Calculated properties

Within DFT (PBEsol), a nanosheet of Nb2 Pd1 S3 Se3 (isotropic in-plane strain of +1.2%) (remark: doubtful) is found to have a work function of 5.46 eV.

Within DFT (PBEsol), cubic lead hafnium oxide (external pressure of 5 GPa) is found to have a volume of 13.6 A^3/atom. As measured, PbHfO3 (Pbam) at ambient pressure has a volume of 14.12 Å³/atom (diffraction).

Be2 Bi1 Br1 in P3m1 was studied in hybrid DFT (HSE06), where its calculated band gap equals 0.00 eV.

rutile NiF2 in P42/mnm was studied in DFT (r2SCAN), where its volume equals 11.0 A^3/atom. In experiments on it, the volume is 11.12 Å³/atom (diffraction).

C1 Ge3 Si4 in Amm2 (uniaxially strained by +3% along [100]) was studied in DFT (PBE), where its calculated band gap equals 0.00 eV.

Ta7 Ti1 in P2/m was studied in SevenNet-0 (machine-learned potential), where its volume equals 18.2 A^3/atom.

Ge2 Hf1 O6 Zr1 in P4mm was studied in SevenNet-0 (machine-learned potential), where its lowest ω<sub>opt</sub>(Γ) (< 0 if imaginary) equals -262.6 cm⁻¹.

Within DFT (PBE), O9 Pb1 Sn3 Sr2 in P4/mmm (external pressure of 4 GPa) is found to have a directionally averaged hole effective mass (harmonic mean) of 1.288 m_0.

Within DFT (PBE), Fe2CoPtNi8 in Amm2 (-3.6% uniaxial strain along [001]) is found to have an electronic density of states near the Fermi level (within about 0.4 eV) of 1.005 states/eV per atom, a spin polarization P close to the Fermi level of -53.89 % and a max. atomic spin moment m<sub>s</sub> of 2.855 μ_B.

As2 In3 Sb1 in P1 (biaxial ε<sub>∥</sub> = +1.5%, (010) plane) was studied in DFT-LDA, where its calculated band gap equals 0.00 eV.

Fe1 Li2 Mn3 O8 in R3m was studied in DFT (PBEsol), where its magnetic moment per atom equals 0.28 μ_B/atom.

Within DFT (PBE), Ca1 Pd5 in P6/mmm (biaxial ε<sub>∥</sub> = +0.8%, (0001) plane) is found to have a volume of 18.8 A^3/atom. Experimentally, unstrained Ca1 Pd5 (P6/mmm) has a volume of 16.15 Å³/atom (diffraction).

Within DFT (PBEsol), Ag3 As2 Cl2 Sb1 in Fmm2 (external pressure of 3 GPa) is found to have a volume of 19.6 A^3/atom.

Within PET-MAD-S 1.6+D3(BJ) (machine-learned potential), Ga1 In3 S1 Se3 in P3m1 (biaxial ε<sub>∥</sub> = +1.5%, (0001) plane) is found to have a lowest ω<sub>opt</sub>(Γ) (< 0 if imaginary) of 20.20 cm⁻¹.

Within DFT (PBE), Ge1 La1 O8 Si1 Ta1 in I-4m2 (+1.5% (100) biaxial strain, out-of-plane dimension fixed) is found to have a ΔE vs. the undeformed cell of 7.702 meV/atom and an average in-plane stress (tensile positive) of 6.250 GPa.

Within r2SCAN+rVV10, Hf3 S1 Se5 in P3m1 is found to have a compression modulus of 36 GPa.

Within DFT (PBEsol), Sn2Ge3Si7 in Cm (+3% uniaxial strain along [001]) is found to have a volume of 23.0 A^3/atom.

Within DFT (PBEsol), rhombohedral lanthanum aluminum oxide in R-3c (external pressure of 2 GPa) is found to have a volume of 10.7 A^3/atom. When LaAlO3 (R-3c) at ambient pressure is measured, the volume is 10.85 Å³/atom (diffraction).

LISe in Pna2<sub>1</sub> (biaxial ε<sub>∥</sub> = -2%, (010) plane) was studied in DFT (PBEsol), where its calculated band gap equals 1.66 eV. In the lab, unstrained LiInSe2 (Pna21) shows a band gap of 2.85 eV.

Al1 Ga2 N3 in P3m1 (external pressure of 3 GPa) was studied in PET-OMat-S (machine-learned potential), where its volume equals 11.2 A^3/atom.

Co1 Ni1 Pt2 in Pmm2 was studied in DFT (PBE), where its electronic density of states near the Fermi level (within about 0.2 eV) equals 1.158 states/eV per atom, its average electron speed at the Fermi level equals 2.845 10⁵ m/s, its spin polarization P close to the Fermi level equals -62.42 %, its max. atomic spin moment m<sub>s</sub> equals 1.932 μ_B, its ħω_p (directional average) equals 5.694 eV and its orientationally averaged ρλ figure of merit equals 7.209 10⁻¹⁶ Ω m².

Within SCAN, α-cristobalite SiO2 in P41212 is found to have a total energy with respect to the P213 structure of -3.39 meV/atom.

Ag2 Ni1 Sn1 in Pm (+3.6% (001) biaxial strain, out-of-plane dimension fixed) was studied in DFT (PBEsol), where its electronic density of states near the Fermi level (within about 0.2 eV) equals 0.421 states/eV per atom, its ΔE vs. the undeformed cell equals 29.55 meV/atom and its average in-plane stress (tensile positive) equals 7.107 GPa.

ordered NbGe<sub>0.5</sub>Sn<sub>0.5</sub> in P-6m2 was studied in PET-MAD-S 1.6 (machine-learned potential), where its heat of formation equals 1.08 eV/atom.

Within DFT (PBE), YSc2InN4 in P4/mmm (remark: without LO-TO splitting) is found to have a maximum zone-center phonon frequency (no LO-TO splitting) of 608 cm⁻¹.

Ge1 Mo1 Si3 W1 in Amm2 (-2.25% strain along [010], no Poisson relaxation) was studied in DFT (PBE), where its average nearest-neighbor distance ⟨d<sub>NN</sub>⟩ equals 2.597 Å, its min. Ge–1NN distance equals 2.611 Å and its longest Ge bond length in the first coordination shell equals 2.674 Å.

Within WC, tetragonal lead titanium oxide is found to have a calculated min. direct gap of 2.679 eV.

C1 Si1 Ti2 in R-3m was studied in DFT (PBEsol), where its D<sub>calc</sub> equals 4.418 g/cm^3, its average nearest-neighbor distance ⟨d<sub>NN</sub>⟩ equals 2.250 Å, its a equals 3.026 Å, its lattice parameter c equals 19.31 Å and its ⟨d<sub>NN</sub>⟩ (Ti site, 3-fold coordination) equals 2.101 Å.

Within DFT (PBE), a nanosheet of ordered Mo<sub>0.5</sub>W<sub>0.5</sub>S<sub>2</sub> (isotropic in-plane strain of +6%) is found to have a lowest ω<sub>opt</sub>(Γ) (< 0 if imaginary) of 128.9 cm⁻¹.

Within hybrid DFT (HSE06), CdMnS2 in Cm (-2.4% uniaxial strain along [010]) is found to have a magnetic moment per atom of 0.00 μ_B/atom.

Within DFT (PBEsol), Ba2 O6 Pb1 Zr1 in P4/mmm (biaxial ε<sub>∥</sub> = -0.5%, (110) plane) (remark: doubtful) is found to have a directionally averaged hole effective mass (harmonic mean) of 1.191 m_0.

In1 O4 Sc1 Zn1 in R3m was studied in DFT (PBEsol), where its calculated min. direct gap equals 1.826 eV.